Simulation summary

Formula	Symmetry	System	measured	Method	Remark	Result
Fe2GaC	C2/m	-	-	HSE	not the ground state	volume 10.6 Å³/atom
ordered TiSi₀.₇₅Ge₀.₂₅	C2/m	-	-	GGA-PBEsol	without LO-TO splitting	top optical phonon 359 cm-1
NiCuAs2	P-3m1	-	-	r²SCAN	without LO-TO splitting	top optical phonon 260 cm-1
fcc platinum	-	-	a = 3.924 Å (291 K, X-ray diffraction), density = 21.5 g/cm³ (cubic, 298 K)	r²SCAN	-	lattice constant a 3.944 Å; density 21.13 g/cm³; mean distance to the nearest neighbour 2.789 Å; mean distance from Pt to its 12 nearest neighbours 2.789 Å
HgHfN2	R-3m	-	-	PET-OMat-S (machine-learned potential)	-	volume 15.3 Å³/atom
FeNi₂RuY₄	I4/mmm	-	-	HSE	-	lowest optical phonon at the zone centre (negative if imaginary) 91.38 cm⁻¹
Br₆LaRbSn	P312	+1% isotropic strain within the (112̄0) plane	-	r²SCAN+SOC	-	theoretical band gap 3.33 eV
Co₂Si₂Zn	P4/mbm	-	-	r²SCAN	-	volume 11.4 Å³/atom
SSe₃Te₂Zr₃	P3m1	-	-	r²SCAN	-	density of states within about 0.2 eV of the Fermi level 0.180 states/eV per atom
C₄Si₃W	Amm2	-	-	r²SCAN	-	energy of formation 0.12 eV/atom
PdInSb	P3m1	-	-	OFR2	-	energy of formation -0.25 eV/atom
Cu₂Ta	Immm	-	-	rVV10	-	density of states within about 0.2 eV of the Fermi level 0.413 states/eV per atom; mean Fermi velocity 4.553 10⁵ m/s
Li2Cu3Ni3	Fmmm	-	-	PBEsol+DMFT	-	largest lasting moment of a d shell in the paramagnet 0.251 μB; largest instantaneous moment of a d shell 0.977 μB; mass enhancement of the quasiparticles 1.747
GaMg₂Pd₂	Immm	-	-	GGA-PBEsol	-	density of states within about 0.2 eV of the Fermi level 0.356 states/eV per atom; shear modulus (Hill average) 34.80 GPa; Young's modulus (Hill average) 92.86 GPa; Poisson's ratio (Hill average) 0.334; longitudinal speed of sound in a polycrystal 4.671 km/s; transverse speed of sound in a polycrystal 2.331 km/s
Cl₆CsLaNa₂	R3	constrained to the CsNa₂YCl₆ lattice	-	HSE	-	theoretical band gap 6.57 eV
GaMoO₃	P2₁/m	-	-	HSE12s	not the ground state	largest spin moment on one atom 2.007 μB
ordered SrRu₂SiAs₀.₅P₀.₅	Amm2	uniaxial strain ε = -1% along [010]	-	GGA-PBEsol	-	volume 17.6 Å³/atom
AgHSe	Aem2	+1% biaxial strain in the (100) plane	-	rVV10	-	volume 20.9 Å³/atom
Ni2Al3	I4/mmm	-	-	rev-vdW-DF2	-	volume 12.7 Å³/atom
ordered ZnSn₀.₅Ge₀.₅P₂	I4̄	[100]–[001] shear strain: +1.2%	-	GGA-PBEsol	without LO-TO splitting	top optical phonon 367 cm-1
GeSiO4	I41md	+1% uniaxial strain along [110]	-	evGW@r²SCAN	-	theoretical smallest direct gap 6.680 eV
calcium metatantalate	P4/mmm	-	-	MS2	doubtful: it includes the strain energy of another functional's geometry	energy of formation -3.09 eV/atom
copper(I) tetracyanoborate	P4̄3m	+2.4% isotropic strain within the (111) plane	-	N12	without LO-TO splitting	top optical phonon 2357 cm-1
Cd4Cu4S7Se	P3m1	-	-	r²SCAN	-	energy of formation -0.44 eV/atom
Sn2Cd2SeTe3	R3m	-	-	r²SCAN+rVV10	-	volume 28.3 Å³/atom
Ge₄Si₂Ta₃	C222	-	-	PET-MAD-S 1.6 (machine-learned potential)	without LO-TO splitting	top optical phonon 358 cm-1
β-gallium(III) nitride	-	under an applied pressure of 12 GPa	GaN (P63mc) at ambient pressure: volume = 11.52 Å³/atom (diffraction)	Tersoff (force field)	-	volume 10.8 Å³/atom
CdF₆Th	Fm3̄m	constrained to the CaThF₆ lattice	-	HISS	without LO-TO splitting	top optical phonon 575 cm-1
GaAlBAs3	P3m1	-	-	r²SCAN	-	lattice constant a 3.808 Å; lattice constant c 9.464 Å; density 4.642 g/cm³; mean distance to the nearest neighbour 2.269 Å; shortest distance from As to its first shell of neighbours 2.080 Å; longest distance from As to its first shell of neighbours 2.442 Å
Fe₂GeSiY	I4mm	ε_biax = +1.5% in the (001) plane, all other strains zero	-	GGA-PBEsol	without LO-TO splitting	top optical phonon 418 cm-1
Ag₂AlLa₂	Immm	-	-	HISS	-	theoretical band gap 0.00 eV
CuTiZr	Imma	-	-	PET-OMAD-S (machine-learned potential)	-	shear modulus (Hill average) 34.28 GPa; Young's modulus (Hill average) 92.89 GPa; Poisson's ratio (Hill average) 0.355; longitudinal speed of sound in a polycrystal 4.749 km/s; transverse speed of sound in a polycrystal 2.251 km/s; elastic Debye temperature 295.7 K